DFT results

1. Ca₂NO₃Ta (Cmcm, #63), on the lattice of Sr2TaNO3: HSE06 hybrid DFT calculated minimum direct energy gap 1.931 eV
2. CdCl₆IrRb (P312, #149): DFT (PBEsol) ⟨ε∞⟩ 3.220, static refractive index n(0) averaged over directions 1.794, birefringence n∥ − n⊥ relative to the optic axis -0.236
3. AsC₂SiTi₄ (P6̄m2, #187): HISS+SOC density of states within about 0.2 eV of the Fermi energy 0.267 states/eV per atom
4. cristobalite-type germanium dioxide (P4₁2₁2, #92): rev-vdW-DF2 calculated minimum direct energy gap 3.091 eV [experiment: GeO2 (rutile, P42/mnm): band gap = 4.6 eV (single crystal, spectroscopic ellipsometry)]
5. Hf₃P₄Sc (P3m1, #156): HSE06 hybrid DFT calculated band-gap energy 0.00 eV
6. Ga₂MgSe₂Te₂ (C2, #5): DFT-LDA average volume per atom 27.3 Å^3/atom
7. CdMgSSe₂Zn (Cc, #9): PET-MAD-S 1.6+D3(BJ) (machine-learned potential) S-wave velocity of the polycrystalline material 2.155 km s⁻¹, θD from the mean sound velocity 249.1 K
8. CaIr₂Zr (P4/mmm, #123): optB86b-vdW ΔHf -0.69 eV atom⁻¹
9. Ru₆Si₄Zr (P6̄m2, #187): r2SCAN meta-GGA calculated band-gap energy 0.00 eV
10. ordered MoIn₀.₅Ga₀.₅O₄ (Imm2, #44): HISS (remark: doubtful) calculated band-gap energy 1.76 eV
11. Ta2CrRu (Fm-3m): HSE06 hybrid DFT average volume per atom 15.1 Å^3/atom
12. rock-salt TiC (Fm-3m): DFT (PBEsol) Voigt-Reuss-Hill Poisson ratio ν_VRH 0.212, polycrystalline longitudinal sound velocity 10.18 km s⁻¹, S-wave velocity of the polycrystalline material 6.157 km s⁻¹, θD from the mean sound velocity 943.6 K [experiment: Poisson's ratio = 0.19, longitudinal speed of sound = 10.12 km/s (ceramic, ultrasonic pulse-echo), transverse speed of sound = 6.1 km/s (ceramic, 96% dense, pulse-echo ultrasonic), Debye temperature = 940 K (from elastic constants, per gram-atom of alloy)]